Task: estimate the PBEsol result for PtZn3 (space group Pmmn).
Answer: DOS near E_F (about ±0.2 eV) 0.278 states/eV per atom, shear modulus (VRH average) 47.85 GPa, Young's modulus (Voigt–Reuss–Hill average) 129.2 GPa, VRH Poisson's ratio 0.351, speed of sound (longitudinal, polycrystalline) 4.208 km s⁻¹ and speed of sound (shear waves, polycrystal) 2.018 km s⁻¹

Task: estimate the optB86b-vdW result for a (100) film of YPd2Si2 (about 8 Å thick, with Au for the outermost Pd) (remark: doubtful).
Answer: DOS near E_F (about ±0.2 eV) 0.506 states/eV per atom

Q: What does AM05 give for a (001)-oriented BaPtGa surface (space group P213) (6.8 Å thick film)?
A: The DOS near E_F (about ±0.2 eV) is 0.392 states/eV per atom.

Task: estimate the HSE06 result for a (100) film of Pd7Ni5 (about 11 Å thick, with Au for the outermost Ni) (remark: doubtful: the cells may be in different spin or electronic states, so their differences needn't come from the stated change).
Answer: DOS near E_F (about ±0.2 eV) 0.321 states/eV per atom, near-E_F spin polarization -26.64 % and highest spin magnetic moment among all atomic sites 1.429 Bohr magnetons

Q: What does HSE06 give for a (100)-oriented Pt2AgZn2 surface (space group P4/mbm) (7.3 Å thick film)?
A: The DOS near E_F (about ±0.2 eV) is 0.227 states/eV per atom.

Task: estimate the HSE06 result for a (010)-oriented CuNi3Sn2Sb surface (space group Cm) (6.0 Å thick film).
Answer: DOS near E_F (about ±0.2 eV) 0.357 states/eV per atom

Task: estimate the HSE06 result for the (010) surface of BaAg5Zn2 (space group Immm) (11.4 Å film).
Answer: DOS near E_F (about ±0.2 eV) 0.344 states/eV per atom

Q: What does AM05 give for a (100)-oriented Sr2Pt2In surface (space group C2/c) (19.9 Å thick film)?
A: The DOS near E_F (about ±0.2 eV) is 0.472 states/eV per atom.

Q: What does r²SCAN give for the (001) surface of Co6Cu (space group C2/m) (14.7 Å film)?
A: The DOS near E_F (about ±0.2 eV) is 0.768 states/eV per atom, the near-E_F spin polarization is -64.61 % and the highest spin magnetic moment among all atomic sites is 2.063 Bohr magnetons.

Q: What does r²SCAN give for a (110)-oriented SrLa5In4 surface (space group P4/mmm) (8.3 Å thick film)?
A: The DOS near E_F (about ±0.2 eV) is 1.222 states/eV per atom.

Q: What does HSE06 give for the (010) surface of TaRuSi (space group Pnma) (5.8 Å film)?
A: The DOS near E_F (about ±0.2 eV) is 0.619 states/eV per atom.

Q: What does HSE06 give for a (001) film of Ta10Nb (about 7 Å thick ({510} on the underlying cubic axes), with V for the outermost Ta)?
A: The DOS near E_F (about ±0.2 eV) is 0.723 states/eV per atom.

Task: estimate the PBEsol result for a (010)-oriented Ru3Co2Cu surface (space group Amm2) (3.9 Å thick film).
Answer: DOS near E_F (about ±0.2 eV) 1.404 states/eV per atom, near-E_F spin polarization -3.73 % and highest spin magnetic moment among all atomic sites 1.660 Bohr magnetons

Task: estimate the r²SCAN result for a (100)-oriented NpRh2Ge2 surface (space group I4/mmm) (6.1 Å thick film) (remark: doubtful: the cell isn't fully relaxed).
Answer: DOS near E_F (about ±0.2 eV) 0.979 states/eV per atom, near-E_F spin polarization 58.68 % and highest spin magnetic moment among all atomic sites 4.034 Bohr magnetons

Q: What does MS-B86bl give for a (110)-oriented Ru4AuAl5 surface (space group P4/mmm) (8.6 Å thick film)?
A: The DOS near E_F (about ±0.2 eV) is 0.610 states/eV per atom.

Q: What does PBEsol give for O'3-NaNiO2 (space group C2/m)?
A: The DOS near E_F (about ±0.2 eV) is 0.251 states/eV per atom, the ⟨v_F⟩ is 1.375 10⁵ m/s, the near-E_F spin polarization is 87.06 % and the highest spin magnetic moment among all atomic sites is 0.701 Bohr magnetons.
Experimentally, it has an ordered moment of 1 μB (monoclinic Jahn-Teller distorted layered structure, powder, for Ni, neutron diffraction).

Task: estimate the HSE06 result for a (11-20)-oriented ScPd2AgGa2 surface (space group P-3m1) (8.8 Å thick film).
Answer: DOS near E_F (about ±0.2 eV) 0.361 states/eV per atom

Q: What does LDA give for a (010)-oriented CaRhZn surface (space group Pnma) (13.1 Å thick film)?
A: The DOS near E_F (about ±0.2 eV) is 0.435 states/eV per atom.

Task: estimate the HSE06 result for a (0001) slab of dihafnium selenide (Hf2Se) (thickness ≈ 12 Å).
Answer: DOS near E_F (about ±0.2 eV) 0.996 states/eV per atom

Q: What does r²SCAN+rVV10 give for a (111)-oriented L12 TiIr3 surface (space group Pm-3m) (11.1 Å thick film)?
A: The DOS near E_F (about ±0.2 eV) is 0.932 states/eV per atom.

Q: What does LDA give for a (11-20)-oriented CaScB4 surface (space group P6/mmm) (9.5 Å thick film)?
A: The DOS near E_F (about ±0.2 eV) is 0.254 states/eV per atom.

Q: What does PBEsol give for Ni3Te2Se4 (space group C2/m)?
A: The DOS near E_F (about ±0.2 eV) is 0.545 states/eV per atom, the shear modulus (VRH average) is 42.83 GPa, the Young's modulus (Voigt–Reuss–Hill average) is 112.2 GPa, the VRH Poisson's ratio is 0.309, the speed of sound (longitudinal, polycrystalline) is 4.574 km s⁻¹ and the speed of sound (shear waves, polycrystal) is 2.402 km s⁻¹.

Task: estimate the r²SCAN result for a (10-10)-oriented ScZnIn surface (space group P-62m) (19.7 Å thick film).
Answer: DOS near E_F (about ±0.2 eV) 0.676 states/eV per atom

Task: estimate the EV93 result for the (100) surface of PdCuIn4 (space group I422) (9.9 Å film) (remark: doubtful).
Answer: DOS near E_F (about ±0.2 eV) 0.435 states/eV per atom